DFT results

According to DFT-HSE06, orthorhombic SnGe3Se3S [Amm2] has a V/N of 23.3 Å³/atom.
According to DFT-PBEsol, Heusler SnPd2Tb has a V/N of 18.8 Å³/atom. In experiments on it, the volume is 19.10 Å³/atom (diffraction).